DFT results

- orthorhombic arsenic(II) sulfide (Pbcn): r2SCAN+rVV10 K_0 24 GPa; vs experiment: AsS (P21/c): bulk modulus 10.5 GPa (single crystal, hydrostatic single-crystal X-ray diffraction to 5.4 GPa)